EAM (force field) gives Co2MoTi3 (Fmm2, No. 42) (remark: doubtful: it relaxed to a cell whose proportions differ from the given one's by over 8%) a shear modulus (Hill average) of 49.91 GPa and a Young's modulus (Hill average) of 134.8 GPa.

DFT-PBEsol gives IrSrBa2O6 (Fm-3m, No. 225) (ε = -3% along [001], all other strain components zero) (remark: not the ground state; doubtful) a net magnetic moment of 0.00 μB/atom.

PBE+D3(BJ) predicts that SrSi2 (P6/mmm, No. 191) (remark: without LO-TO splitting) has a highest zone-center phonon frequency of 424 cm-1.

DFT-PBE gives MoSiC2 (P63mc) (-1% biaxial strain in the (0001) plane) a lattice constant a of 3.083 Å, a lattice constant c of 11.24 Å, a density of 5.315 g/cm³, a mean distance to the nearest neighbour of 1.928 Å, a shortest distance from Si to its first shell of neighbours of 1.869 Å and a longest distance from Si to its first shell of neighbours of 1.954 Å.

HSE06@PBE predicts that CdI2-type HfS2 (biaxial ε_∥ = -0.8%, (0001) plane) has a computed smallest direct gap of 2.745 eV.

DFT-PBEsol gives Mg2GeSiO6 (Cc) (-2.4% biaxial strain in the (010) plane) a longest distance from Mg to its first shell of neighbours of 2.311 Å and a strain normal to the (010) plane of 2.124 %.

DFT-PBEsol predicts that rock-salt LaP has a lattice constant a of 5.974 Å, a density of 5.293 g/cm³ and a mean distance to the nearest neighbour of 2.987 Å. As measured, it has a = 6.01 Å (rock-salt) and a density of 5.18 g/cm³ (cubic).

PET-OMAD-S (machine-learned potential) gives NbSi2C2Sn (P3m1, No. 156) a formation energy of 0.37 eV/atom.

SevenNet-l3i5 (machine-learned potential) gives Au4Ge3Si3 (P-6m2) (remark: without LO-TO splitting) a highest zone-center phonon frequency of 198 cm-1.

DFT-PBEsol predicts that ordered AlP0.5Sb0.5 (R3m, No. 160) (biaxial ε_∥ = -2%, (0001) plane) has a lowest optical phonon at the zone centre (negative if imaginary) of 66.91 cm⁻¹.

DFT-PBE predicts that ordered Hf0.8Ti0.2C (R-3m, No. 166) has a formation energy of -0.96 eV/atom.

optB88-vdW predicts that HfTiS4 (P-3m1) (-2% biaxial strain in the (0001) plane) has a computed band gap of 0.19 eV.

rVV10 gives TiC (P6_3/mmc, No. 194) a volume of 12.3 Å³/atom. Experiment gives TiC (Fm-3m) a volume of 10.13 Å³/atom (diffraction).

DFT-PBEsol predicts that AlGa2P3 (I-4m2, No. 119) (uniaxially strained by +0.5% along [100]) has a lattice constant c of 16.29 Å, a density of 3.541 g/cm³, a mean distance to the nearest neighbour of 2.360 Å, a shortest distance from P to its first shell of neighbours of 2.357 Å, a longest distance from P to its first shell of neighbours of 2.366 Å and a mean transverse strain of -0.121 %.

MACE-MPA-0 (machine-learned potential) gives ordered Ba0.5Ca0.5CrO3 (P4/mmm, No. 123) (remark: not the ground state) an elastic constant C44 of 71.16 GPa, a Poisson's ratio (Hill average) of 0.301, a longitudinal speed of sound in a polycrystal of 6.604 km/s, a transverse speed of sound in a polycrystal of 3.523 km/s and an elastic Debye temperature of 511.5 K.

PET-OMat-S (machine-learned potential) gives CoRuNbTi (P4mm, No. 99) a lowest optical phonon at the zone centre (negative if imaginary) of 139.5 cm⁻¹.